First-principles data

HSE06 gives SrRhP [P-6m2] (remark: doubtful) a mean Fermi speed of 4.071 10⁵ m/s. r2SCAN+rVV10 gives LiCuGa2S4 [I-4] a formation energy of -1.01 eV/atom. PBEsol predicts that TaNbCo3Ag [R3m] (using the TaNbCo3Cu cell parameters) has a frequency of the lowest Γ-point optical mode (negative values denote imaginary frequencies) of -106.2 cm⁻¹. PBEsol gives Sr2AgCuS4 [C2/m] an average S-site bond length (first coordination sphere) of 2.306 angstrom. r2SCAN gives MgZnTe2 [Pmc21] (-1.2% biaxial strain in the (100) plane) a calculated bandgap of 2.15 eV. PBEsol predicts that theta-TaN [P-6m2] (+0.75% biaxial strain in the (10-10) plane) has a frequency of the lowest Γ-point optical mode (negative values denote imaginary frequencies) of 515.1 cm⁻¹. r2SCAN+D3(BJ) gives antimony(III) bromide (SbBr3) [P-1] (at 3 gigapascals) a frequency of the lowest Γ-point optical mode (negative values denote imaginary frequencies) of -25.73 cm⁻¹. PBEsol gives YAgAl [P-62m] (on the lattice of YCuAl) a basal-plane ρ_e-ph at 300 K of 38.30 μΩ·cm, a phonon-induced electrical resistivity in the c direction at 300 K of 15.94 μΩ·cm, an electron-phonon coupling strength λ of 0.273 and an electronic mean free path at T = 300 K of 7.793 nm. PBEsol predicts that Cs3RbAu2P2 [Pm] has an electron effective mass of 0.38 m0. BEEF-vdW gives Co5Al4Ge [P4/mmm] (uniaxial strain ∥ [001]: +1%) a N(E) within ~0.2 eV of E_F of 0.459 states/eV per atom, a DOS spin polarization near E_F of 29.41 %, a largest single-site spin moment (m_max) of 0.644 Bohr magnetons, an energy relative to the unstrained structure of 0.576 meV/atom and a longitudinal stress in uniaxial tension (+) or compression (−) of 1.724 GPa. When LaNbO4 (C2/c) is measured, the optical gap is 4.35 eV (from a fit that allows for excitons, at an unstated temperature, by diffuse reflectance, on a powder). DD-r2SCANH gives LaNbO4 [Cmc21] a calculated bandgap of 5.06 eV. MACE-MPA-0 (machine-learned potential) predicts that In3Al3Sb2As4 [P3m1] (remark: without LO-TO splitting) has a highest optical phonon frequency at Γ of 337 cm⁻¹.